Volume: theory against experiment

C7H9N2O4P (P-1). Calculations give 9.46 Å³/atom with r2SCAN+rVV10. Measurements give 10.05 Å³/atom (298 K, diffraction).

YbAu3Ga7 (R-3c). Calculations give 18.27 Å³/atom with r2SCAN. In the lab it is 18.17 Å³/atom (diffraction).

BaYMn2O5 (P4/nmm). Calculations give 13.56 Å³/atom with PBE+U and 13.09 Å³/atom with r2SCAN+U. Measurements give 13.08 Å³/atom (diffraction).

rhombohedral AgTaO3 (R3c). Calculations give 12.12 Å³/atom with r2SCAN, 11.96 Å³/atom with PBEsol and 12.15 Å³/atom with PBE0. Experiment gives 12.10 Å³/atom (diffraction).

YbAuIn (P-62m). Calculations give 23.01 Å³/atom with r2SCAN, 23.8 Å³/atom with PBE and 22.3 Å³/atom with PBEsol. In the lab it is 23.06 Å³/atom (293 K, diffraction).

BaCo2(AsO4)2 (R-3). Calculations give 13.7 Å³/atom with PBE+U, 13.06 Å³/atom with r2SCAN and 13.62 Å³/atom with PBE. In the lab it is 13.08 Å³/atom (293 K, diffraction).

C4H10Cl2CuN2O4 (C2/c). Calculations give 9.76 Å³/atom with r2SCAN+rVV10. Experiment gives 10.11 Å³/atom (120 K, diffraction).

C3H10N9NaO5 (Pc). Calculations give 9.13 Å³/atom with r2SCAN+rVV10. Experiment gives 9.62 Å³/atom (153 K, diffraction).

Sr3(BO3)P (P63/mmc). Calculations give 19.42 Å³/atom with PBE, 18.63 Å³/atom with PBEsol and 18.14 Å³/atom with LDA. In the lab it is 19.02 Å³/atom (diffraction).

Na2Ge2S5 (Cmcm). Calculations give 24.52 Å³/atom with r2SCAN and 23.77 Å³/atom with r2SCAN+rVV10. In the lab it is 24.11 Å³/atom (diffraction).

C5H7ClN2NiO4 (Pna21). Calculations give 10.49 Å³/atom with r2SCAN+rVV10. Measurements give 11.03 Å³/atom (293 K, diffraction).

TlReO4 (P21/c). Calculations give 18.06 Å³/atom with r2SCAN. Experiment gives 18.22 Å³/atom (diffraction).